* TiMn<sub>2</sub>Sb in Fm-3m: PET-OMat-S (machine-learned potential) volume 14.1 Å³/atom
* HfRhCuZn in F-43m: GGA-PBEsol volume 14.8 Å³/atom
* Rb<sub>2</sub>PdH<sub>4</sub> in P4<sub>2</sub>/mnm: GGA-PBEsol volume 20.4 Å³/atom; vs lab value: volume 20.60 Å³/atom (diffraction)
* Tl2TaCl6 in P-3m1: PET-OMat-S (machine-learned potential) volume 31.0 Å³/atom